- ordered Sn0.25Si0.75 (space group P3m1, trigonal), tin-site gallium, substituted fraction x = 1/9: PBE calculated energy separation between the highest filled and lowest empty states 0.000 eV
- GaBAl6N8 (space group F-43m): PBE+D3 (remark: doubtful: it includes the strain energy of another functional's geometry) energy relative to the composition-weighted average of GaAl3N4 and BAl3N4 in their P-43m forms 40.70 meV per atom
- SnGe3 (space group C2/m), (001) surface, 14.3 Å film, hydrogen-capped: PBEsol z_max − z_min of the non-H nuclei in the slab 13.02 Å, minimum interatomic distance excluding H atoms 2.481 Å
- WAlN2 (space group P3m1, trigonal), aluminum-site cobalt, 25% Co doping: PBEsol DOS near EF (about ±0.4 eV) 0.485 states/eV per atom
- (010)-oriented Ga2InP2As surface (space group Imm2, orthorhombic), 18.0 Å thick: LDA CBM depth below vacuum 4.59 eV
- ZrVSi (space group P4/nmm, tetragonal): PBEsol (remark: doubtful: it includes the strain energy of another functional's geometry) formation enthalpy -0.80 eV per atom
- ScTaO4 (space group Cmc21, orthorhombic): revPBE (remark: doubtful) harmonic mean of the directional hole effective masses 1.528 m_0
- WMoGe2Si2 (space group Amm2, orthorhombic): PBE mean atomic volume 14.5 Å^3/atom
- Zr3Se2S4 (space group P-1, triclinic), isolated sheet, 2 layers thick: HSE06@PBE calculated minimum direct band gap 2.324 eV
- WGeSi (space group Cmmm), (100) surface, 9.3 Å film: PET-OMAD-S (machine-learned potential) surface formation energy 1.90 J m-2
- monoclinic InSe, isolated sheet, 1-layer: HSE06@PBE calculated energy gap 2.38 eV [measured: InSe (layered, R3m): optical gap = 1.73 eV (few layers, 3 layers, 8 K, photoluminescence)]
- Co3Si (space group P63/mmc), (0001) surface, 3.9 Å film: optB88-vdW workfunction 5.11 eV
- ScAl5N6 (space group R3), Zn substituting for Sc, 1 in 4: PET-OMat-S (machine-learned potential) substitution energy 3.70 eV
- rock-salt BaTe (space group Fm-3m), (110) surface, 19.7 Å film: PBEsol average nearest-neighbour interatomic distance 3.411 Å, distance between the top and bottom atomic planes of the slab 17.16 Å, minimum distance between any two atoms 3.344 Å
- VMoCo4 (space group C2/m): revPBE DOS near EF (about ±0.4 eV) 1.319 states/eV per atom, spin polarisation of the electronic states near the Fermi level -40.07 %, maximum atom-resolved spin moment 1.064 μB
- ordered Si1.5Ge0.5C (space group P21, monoclinic): MACE-MPA-0 (machine-learned potential) mean atomic volume 13.4 Å^3/atom